MoSTe, sheet, +2% uniaxial strain along the shortest lattice vector, other dimensions fixed | PET-MAD-S 1.6 (machine-learned potential) | energy relative to the unstrained cell 4.197 meV/atom | uniaxial stress, positive in tension 1.976 N/m
epsilon-iron monosilicide in P2<sub>1</sub>3, no. 198, (111) in-plane biaxial strain of +1% | GW (G₀W₀@PBE) (remark: doubtful: the step to a band edge, which was taken from another method's bands, may not hold here) | theoretical smallest direct gap 0.190 eV; vs experimental value: unstrained FeSi (cubic FeSi (B20), P213): smallest direct gap 0.07 eV (single crystal, 7 K, spectroscopic ellipsometry)
ZrNbCN in P4mm, no. 99, (001) in-plane biaxial strain of -1.5% | GGA-PBE | lattice constant a 3.172 Å | lattice constant c 18.29 Å | density 7.586 g/cm³ | mean distance to the nearest neighbour 2.238 Å | shortest distance from N to its first shell of neighbours 2.243 Å | longest distance from N to its first shell of neighbours 2.358 Å
Li<sub>3</sub>Ge<sub>2</sub> in P4/mbm, no. 127 | PET-OMat-S (machine-learned potential) | lowest optical phonon at the zone centre (negative if imaginary) 66.80 cm⁻¹
Co<sub>3</sub>Ag<sub>3</sub>Sn<sub>2</sub> in Pmm2, no. 25, (100) in-plane biaxial strain of +2% | GGA-PBE (remark: doubtful: the k-mesh, or the interpolation on it, may be too coarse) | largest spin moment on one atom 1.598 μB
bcc molybdenum | GGA-PBEsol | density of states within about 0.2 eV of the Fermi level 0.622 states/eV per atom | mean Fermi velocity 8.043 10⁵ m/s | shear modulus (Hill average) 128.7 GPa | Young's modulus (Hill average) 334.8 GPa | elastic constant C11 497.2 GPa | elastic constant C12 171.3 GPa; vs experimental value: shear modulus 116 GPa (bcc), Young's modulus 320 GPa (bcc, 293 K), C11 460 GPa (bcc, single crystal, 298 K), C12 176 GPa (single crystal, 293 K, ultrasonic)
Mg<sub>2</sub>MnSe<sub>3</sub> in C2/m, no. 12, (100) in-plane biaxial strain of +2% | PET-OMat-S (machine-learned potential) | energy relative to the unstrained cell 6.409 meV/atom | mean in-plane stress, positive in tension 2.432 GPa
VWC<sub>2</sub> in Pmm2, no. 25 | LAK | formation energy -0.08 eV/atom
WMo<sub>3</sub>Se<sub>3</sub>Te<sub>5</sub> in P3m1, no. 156, sheared by +2.25% between the [1-100] and [0001] axes | rev-vdW-DF2 | mean distance to the nearest neighbour 2.654 Å | shortest distance from Te to its first shell of neighbours 2.712 Å | longest distance from Te to its first shell of neighbours 2.725 Å
Zn<sub>2</sub>SSe in P-4m2, no. 115, (001) in-plane biaxial strain of -0.8% | HSE06@PBE | theoretical smallest direct gap 2.736 eV
Cd<sub>2</sub>SSe, sheet | GGA-PBE | theoretical band gap 0.51 eV
BaMgSe2 in R-3m, at 2 GPa | GGA-PBE | volume 27.3 Å³/atom
BaPbZr2O6 in P4/mmm | GGA-PBE | shear modulus (Hill average) 82.74 GPa | Young's modulus (Hill average) 210.3 GPa | elastic constant C11 289.0 GPa | elastic constant C12 86.59 GPa | elastic constant C13 83.22 GPa
ScPb2TaO6 in Amm2, +3.6% biaxial strain in the (010) plane | GGA-PBEsol | lattice constant a 8.377 Å | lattice constant b 5.635 Å | lattice constant c 6.049 Å | density 8.565 g/cm³ | mean distance to the nearest neighbour 2.042 Å | shortest distance from Sc to its first shell of neighbours 2.003 Å
HfMoN<sub>2</sub> in C2/m, no. 12 | r2SCAN+rVV10 (remark: doubtful: it includes the strain energy of another functional's geometry) | formation energy -1.32 eV/atom
Cu2InGaO5 in P63/mmc | SevenNet-l3i5 (machine-learned potential) (remark: without LO-TO splitting) | highest zone-center phonon frequency 550 cm-1
tantalum ditelluride (TaTe<sub>2</sub>), sheet, constrained to the PtTe<sub>2</sub> lattice | revPBE | density of states within about 0.2 eV of the Fermi level 0.796 states/eV per atom
layered perovskite distrontium ruthenate | LAK | density of states within about 0.2 eV of the Fermi level 0.182 states/eV per atom | spin polarisation near the Fermi level -98.62 % | largest spin moment on one atom 1.396 μB
WAl3 in I4/mmm | GGA-PBEsol | lowest optical phonon at the zone centre (negative if imaginary) 187.3 cm⁻¹
CaMgGe in F-43m, no. 216, (111) in-plane biaxial strain of -3% | r²SCAN | energy relative to the unstrained cell 13.53 meV/atom | mean in-plane stress, positive in tension -2.772 GPa
TaW<sub>2</sub>Mo<sub>2</sub> in I4/mmm, no. 139 | MACE-MPA-0 (machine-learned potential) | volume 16.3 Å³/atom
Ti<sub>4</sub>Co<sub>7</sub>Ge<sub>3</sub>Si<sub>3</sub> in R3m, no. 160 | MACE-MPA-0 (machine-learned potential) | volume 12.7 Å³/atom
NbMo<sub>3</sub>S<sub>4</sub>Se<sub>4</sub> in P3m1, no. 156 | LDA (remark: doubtful: it includes the strain energy of another functional's geometry) | formation energy -0.93 eV/atom
Zn2HfGeO6 in R3 | GGA-PBE | mean electron effective mass 0.30 m_e
CuAu-ordered AlInAs2 in P-4m2, +1.6% uniaxial strain along [110], other dimensions held | HSE | theoretical band gap 1.26 eV
TiMoS<sub>4</sub> in P-6m2, no. 187 | GFN1-xTB (tight binding) (remark: doubtful: it relaxed to a cell whose proportions differ from the given one's by over 8%) | theoretical smallest direct gap 0.503 eV
TaW<sub>2</sub>Mo<sub>3</sub>C<sub>6</sub> in P3m1, no. 156, (0001) in-plane biaxial strain of -0.75% | r²SCAN | volume 10.5 Å³/atom
Mo<sub>2</sub>SSe<sub>2</sub>Te in P3m1, no. 156 | PBE+D3(BJ) | volume 20.1 Å³/atom
GaAlAsP in Cm, no. 8 | GGA-PBEsol | volume 21.5 Å³/atom
NiAl<sub>5</sub> in R-3c, no. 167 | GGA-PBEsol | volume 14.7 Å³/atom
Ge<sub>2</sub>Si in C2/m, no. 12, (001) plane strained biaxially by +1%, remaining dimensions unchanged | GGA-PBE (remark: without LO-TO splitting) | highest zone-center phonon frequency 441 cm-1
Ta<sub>3</sub>Nb<sub>3</sub>Si<sub>2</sub> in R32, no. 155 | MACE-MPA-0 (machine-learned potential) | volume 16.5 Å³/atom